First-principles data

## CuPt-ordered Ga2AsSb (R3m), (11-20) surface, 6.4 Å film
DFT (PBE) results
ionization potential: 4.80 eV

## triclinic Bi4Sb2Te9 (P-1), substitutional Ge impurity at the Sb site, 1 in every 4 substituted
r2SCAN+rVV10 results
lattice constant a: 4.308 Å
lattice constant b: 10.72 Å
lattice constant c: 11.49 Å
mean distance from the doped site to its 6 nearest neighbours: 3.040 Å
change in volume per atom: -1.710 %

## α-thorium disilicide, substitutional La impurity at the Th site, dopant: La, 10%
AM05 results
density of states within about 0.4 eV of the Fermi level: 0.668 states/eV per atom

## monoclinic CdAl7 (P2/m), substitutional Zn impurity at the Al site (site 4 of 5), dopant: Zn, 3.57%
DFT (PBE) results
density of states within about 0.4 eV of the Fermi level: 0.412 states/eV per atom

## cubic B4PN3 (P-43m)
GFN1-xTB (tight binding) results
hole mass (harmonic mean over directions): 0.557 m_e
shear modulus (Hill average): 240.7 GPa
Young's modulus (Hill average): 566.7 GPa
highest zone-centre vibration of the computed cell: 1081 cm⁻¹
energy of mixing from BN and BP in the F-43m structure: 416.8 meV/atom

## monoclinic SnGeO4(001) slab (P2/c), d_slab = 7.6 Å
HSE06 hybrid DFT results
ionization potential: 8.57 eV

## GaAl2N3 (Cm), neutral N vacancy (site 6 of 6), 24-atom cell
DFT (PBE) results
calculated widest gap near the Fermi level: 2.113 eV
calculated gap between filled and empty levels: 0.000 eV
experiment: GaAl2N3 (alloy, P63mc): band gap 4.87 eV (film, optical transmittance and reflectance)

## rhombohedral SnGe(0001) slab (R-3m), d_slab = 21.2 Å, hydrogen termination
PW91 results
remark: doubtful
density of states within about 0.2 eV of the Fermi level: 0.026 states/eV per atom

## trigonal W3MoS3Se5 (P3m1), substitutional P impurity at the Se site (site 4 of 5), 1 in every 15 substituted
DFT (PBE) results
remark: doubtful
net spin moment of the cell: 0.000 μB
largest spin moment on one atom: 0.000 μB

## Rb3Bi (P63/mmc), (0001) surface, 11.6 Å film
WC results
calculated smallest direct gap: 0.458 eV

## cubic Y3InP4 (Pm-3m), neutral vacancy on the P sublattice (next to 6 Y), 32-atom supercell
optB88-vdW results
density of states within about 0.4 eV of the Fermi level: 0.267 states/eV per atom

## orthorhombic GaBO2S(010) slab (Ima2), d_slab = 9.0 Å
DFT (PBE) results
ionization potential: 6.24 eV